[PET-OMat-S (machine-learned potential)] MgAuN (space group F-43m) (remark: without LO-TO splitting): highest-frequency Γ mode without LO–TO splitting = 201 1/cm
[PET-OMAD-S (machine-learned potential)] hcp Lu (remark: without LO-TO splitting): highest-frequency Γ mode without LO–TO splitting = 112 1/cm
[GFN1-xTB (tight binding)] monoclinic Al8P3As5 (space group P2, monoclinic) (remark: without LO-TO splitting): highest-frequency Γ mode without LO–TO splitting = 405 1/cm
[DFT (PBEsol)] YSc2AlN4 (space group C2/m) (remark: without LO-TO splitting): highest-frequency Γ mode without LO–TO splitting = 656 1/cm
[r2SCAN+D3(BJ)] rutile SnO2 (space group P4_2/mnm, tetragonal) (remark: without LO-TO splitting): highest-frequency Γ mode without LO–TO splitting = 772 1/cm; vs expt.: highest zone-centre phonon 782 cm⁻¹ (rutile, single crystal, B2g)
[MACE-MPA-0 (machine-learned potential)] trigonal Cd2Mg2S3Te (space group P3m1, trigonal) (remark: without LO-TO splitting): highest-frequency Γ mode without LO–TO splitting = 342 1/cm
[DFT (PBE)] alpha-BiB3O6 (space group C2, monoclinic), uniaxial strain ε = -2.4% along [001] (remark: doubtful: it relaxed to a cell whose proportions differ from the given one's by over 8%; without LO-TO splitting): highest-frequency Γ mode without LO–TO splitting = 1443 1/cm; vs expt.: unstrained BiB3O6 (C2): highest zone-centre phonon 1484 cm⁻¹ (single crystal, 300 K, polarized infrared reflectivity)
[DFT (PBEsol)] orthorhombic Ga4PAs3 (space group Amm2, orthorhombic), -1.5% (001) biaxial strain (remark: without LO-TO splitting): highest-frequency Γ mode without LO–TO splitting = 347 1/cm
[DFT-LDA] trigonal Te, uniaxial strain ε = +1.5% along [11-20] (remark: without LO-TO splitting): highest-frequency Γ mode without LO–TO splitting = 125 1/cm; vs expt.: unstrained Te (hexagonal (trigonal) tellurium, P3121): highest zone-centre phonon 141.1 cm⁻¹ (Raman)
[PBEsol+D3(BJ)] GaP (space group F-43m), on the lattice of GaAs (remark: without LO-TO splitting): highest-frequency Γ mode without LO–TO splitting = 318 1/cm; vs expt.: unstrained GaP (F-43m): highest zone-centre phonon 364.8 cm⁻¹ (far-infrared ellipsometry)
[SCAN] zinc-blende InAs (space group F-43m), -3% biaxial strain in the (001) plane (remark: without LO-TO splitting): highest-frequency Γ mode without LO–TO splitting = 221 1/cm; vs expt.: unstrained InAs (F-43m): highest zone-centre phonon 217 cm⁻¹ (at room temperature, by Raman scattering)
[GFN1-xTB (tight binding)] C, sheet, +1.5% uniaxial strain along a shortest lattice vector (remark: without LO-TO splitting): highest-frequency Γ mode without LO–TO splitting = 1477 1/cm
[DFT (PBEsol)] LaZrNO2 (space group Pmma) (remark: without LO-TO splitting): highest-frequency Γ mode without LO–TO splitting = 883 1/cm
[MACE-MPA-0 (machine-learned potential)] cubic LiOsGe2O6 (space group Fm-3m, cubic) (remark: without LO-TO splitting): highest-frequency Γ mode without LO–TO splitting = 768 1/cm
[DFT (PBE)] tetragonal Sr2ZrPbO6 (space group P4/mmm, tetragonal) (remark: without LO-TO splitting): highest-frequency Γ mode without LO–TO splitting = 717 1/cm
[SevenNet-l3i5 (machine-learned potential)] orthorhombic ZrMoSi2 (space group Pmm2, orthorhombic) (remark: doubtful: it relaxed to a cell whose proportions differ from the given one's by over 8%; without LO-TO splitting): highest-frequency Γ mode without LO–TO splitting = 378 1/cm